[HSE06@PBE] alpha-GeSe [Pnma, no. 62], ultrathin sheet, 3 layers: ionisation energy = 4.82 eV; vs measured: GeSe (orthorhombic (GeS-type, Pnma)): ionisation energy = 5.47 eV (photoemission)
[WC] Mo2S3Te, sheet: ionisation energy = 5.38 eV
[DFT (PBEsol)] SnHfS4 [Imma, no. 74], (110) surface plane, 10.3 Å film: ionisation energy = 6.23 eV
[DFT (PBE)] cubic AlN [F-43m, no. 216], (110) surface plane, 6.2 Å film: ionisation energy = 5.72 eV; vs measured: AlN (P63mc): ionisation energy = 9.5 eV (air-exposed epitaxial film, unchanged after sputter and anneal, synchrotron ARUPS)